formula	space group	case	functional	remark	atomic volume [A^3/atom]	measured
InGaPAs	Pmn2_1	biaxially strained by +1% in the (001) plane	PET-MAD-S 1.6+D3(BJ) (machine-learned potential)	-	24.1	-
A15-type V3Ge	-	-	PBE	-	13.6	volume 13.65 Å³/atom (diffraction)
hunchunite (Au2Pb)	-	biaxially strained by +0.8% in the (001) plane	PBEsol	doubtful: the k-mesh, or the interpolation on it, may be too coarse	21.0	unstrained Au2Pb (Fd-3m): volume 20.75 Å³/atom (diffraction)
SnSi7C4Ge4	P3m1	20 GPa	PBEsol	doubtful: the cells may differ in a second way, such as a distortion that only some of them made, so their differences needn't come from the stated change	13.0	-
cubic perovskite KNbO3	-	-	PBE	-	13.2	KNbO3 (P4mm): volume 12.98 Å³/atom (diffraction)
W3ZrSe8	Pmm2	-	GFN1-xTB (tight binding)	-	20.0	-
KYHf2Te6	Amm2	-	WC	-	35.2	-
CsCl-type FeAl	-	biaxially strained by +1.6% in the (001) plane	PET-OMat-S (machine-learned potential)	-	12.0	unstrained FeAl (Pm-3m): volume 12.32 Å³/atom (diffraction)